Formula & Symmetry & Case & Method & Remark & Result & lab value \\
\hline
monoclinic Fe$_2$GeSi & P2$_1$ & - & r2SCAN & - & total magnetic moment per atom 0.65 μB per atom & FeSi0.5Ge0.5 (alloy, cubic FeSi type, P213): saturation moment per atom = 0.1 μB (polycrystal, 5 K, spontaneous moment, SQUID magnetometry) \\
cubic BaSrHfSnO$_6$ & F-43m & -0.75% uniaxial deformation along [110] & HSE06@PBE & - & calculated smallest direct gap 5.967 eV & - \\
trigonal Cd$_3$ZnTe$_4$ & P3m1 & - & PET-OMat-S (machine-learned potential) & - & Hill-averaged shear modulus G$_H$ 14.50 GPa; Hill-averaged Young's modulus 38.32 GPa; C11 55.33 GPa; C12 28.68 GPa; C13 21.68 GPa; C33 67.62 GPa & - \\
Ta2PdS6 & C2/m & - & PBE+D3(BJ) & - & density of states N(E) averaged over approximately E$_F$ ± 0.2 eV 0.137 states/eV per atom & - \\
γ-Si3N4 & Fd-3m & +0.8% biaxial strain in the (001) plane & PBEsol & - & strain energy per atom 1.881 meV atom⁻¹; average in-plane normal stress (+ tensile, − compressive) 4.574 GPa & - \\
Nb5C6 & P63/mcm & - & optB88-vdW & doubtful: it includes the strain energy of another functional's geometry & heat of formation -0.20 eV atom⁻¹ & - \\
trigonal WMoS$_2$Se$_2$ & P3m1 & biaxial ε$_∥$ = -3%, (0001) plane & PBE+D3(BJ) & - & static ε$_r$ 13.4 & - \\
tetragonal BiO$_2$ & P4$_2$/mnm & P = 4 GPa & LDA & - & density of states N(E) averaged over approximately E$_F$ ± 0.2 eV 0.358 states/eV per atom & - \\
perovskite KNiF$_3$ & - & - & PBEsol & doubtful & lattice parameter along the a axis 3.953 Å; calculated density 4.161 g/cc; average distance from each atom to its closest neighbor 2.140 Å; minimum distance from K to its nearest neighbors 2.795 Å; maximum first-shell bond length around potassium 2.795 Å & a = 4.018 Å (cubic perovskite), density = 3.986 g/cm³ (cubic perovskite, 298 K, X-ray density) \\
orthorhombic InTe & Pnnm & - & PET-MAD-S 1.6 (machine-learned potential) & doubtful: it relaxed to a cell whose proportions differ from the given one's by over 8% & average volume per atom 32.8 Å^3/atom & InTe (Fm-3m): volume = 29.22 Å³/atom (diffraction) \\
cubic HfO2 & Fm-3m & - & PBE & - & bulk elastic modulus 246 GPa & HfO2 (PbCl2 type, Pnma): bulk modulus = 340 GPa \\
hexagonal NiS & P6$_3$/mmc & fixed CuS cell & PBEsol & - & total magnetic moment per atom 0.13 μB per atom & - \\
tetragonal Ag$_2$MnSnS$_4$ & I-42m & +2% equibiaxial strain in (001), other strain components zero & PBEsol & - & average distance from each atom to its closest neighbor 2.445 Å; minimum distance from Ag to its nearest neighbors 2.526 Å; maximum first-shell bond length around silver 2.526 Å & - \\
CdI2-type SnSe$_2$ & - & +1% uniaxial deformation along [1-100] & PBE+D3 & - & calculated smallest direct gap 0.869 eV & unstrained SnSe2 (CdI2 type, P-3m1): smallest direct gap = 1.97 eV (single crystal, 77 K, allowed direct transitions, optical absorption edge) \\
trigonal InAl$_2$As$_3$ & P3m1 & - & PBEsol & - & bulk elastic modulus 66 GPa & - \\
hexagonal MoSSe & P-6m2 & - & PBE+D3(BJ) & - & Hill-averaged shear modulus G$_H$ 43.67 GPa; Hill-averaged Young's modulus 105.0 GPa; C11 208.5 GPa; C12 47.22 GPa; C13 11.84 GPa & - \\
rhombohedral KLiBi$_2$O$_6$ & R32 & -2% uniaxial deformation along [1-100] & PBEsol & - & mean strain normal to the load axis 0.564 % & - \\
rhombohedral K$_4$CrPtF$_{12}$ & R-3m & - & r2SCAN & - & average volume per atom 15.3 Å^3/atom & - \\
rhombohedral Al$_2$Ga$_2$NP$_3$ & R3m & P = 3 GPa & MACE-MPA-0 (machine-learned potential) & - & average volume per atom 18.0 Å^3/atom & - \\
trigonal SnReS$_2$Te$_2$ & P3m1 & - & rev-vdW-DF2 & - & heat of formation -0.08 eV atom⁻¹ & - \\
trigonal TiZr$_2$O$_6$ & P-3m1 & - & PBEsol & - & heat of formation -3.28 eV atom⁻¹ & - \\
monoclinic B$_4$PAsSb$_2$ & Cm & - & PBEsol & - & average volume per atom 15.1 Å^3/atom & - \\
SnO & - & 2D sheet, uniaxial Δa/a$_0$ = -1.5%, with a the shortest lattice vector & PBEsol & - & IP 5.52 eV & - \\
orthorhombic Fe$_3$Co$_2$Ni$_7$ & Pmmm & - & MACE-MPA-0 (machine-learned potential) & - & frequency of the lowest Γ-point optical mode (negative values denote imaginary frequencies) 109.8 1/cm & - \\
cubic ZnTe & - & biaxial ε$_∥$ = +1%, (111) plane & GW (G₀W₀@PBE) & - & calculated bandgap 1.81 eV & unstrained ZnTe (zinc blende, F-43m): band gap = 2.25 eV \\
monoclinic GeSi$_5$ & C2/m & biaxial ε$_∥$ = +2.4%, (100) plane & PBEsol & - & lattice parameter along the a axis 14.18 Å; unit-cell parameter b 3.947 Å; unit-cell edge length c 9.439 Å; calculated density 2.799 g/cc; average distance from each atom to its closest neighbor 2.375 Å; minimum distance from Ge to its nearest neighbors 2.415 Å & - \\
PbSnSSe & R3m & - & PBEsol & - & C44 50.68 GPa; ν (Hill average) 0.263; polycrystalline longitudinal elastic wave velocity v$_l$ 3.784 km s⁻¹; speed of sound (shear waves, polycrystal) 2.146 km s⁻¹; elastic Debye temperature θ$_D$ 239.9 K & - \\
rhombohedral CdHgSe$_2$ & R3m & biaxial ε$_∥$ = -3%, (0001) plane & LDA & - & average volume per atom 27.2 Å^3/atom & - \\
monoclinic RhTa$_3$O$_8$ & P2/m & - & vdW-DF2 & - & calculated bandgap 0.00 eV & - \\
hcp Ag & - & - & PBEsol & without LO-TO splitting & top zone-centre optical mode 174 1/cm & - \\
orthorhombic AlNbO$_4$ & Cmmm & +2.4% equibiaxial strain in (010), other strain components zero & HSE06@PBE & - & calculated smallest direct gap 3.425 eV & - \\
trigonal In$_4$GaAlSb$_6$ & P3m1 & - & PBEsol & - & average volume per atom 32.7 Å^3/atom & - \\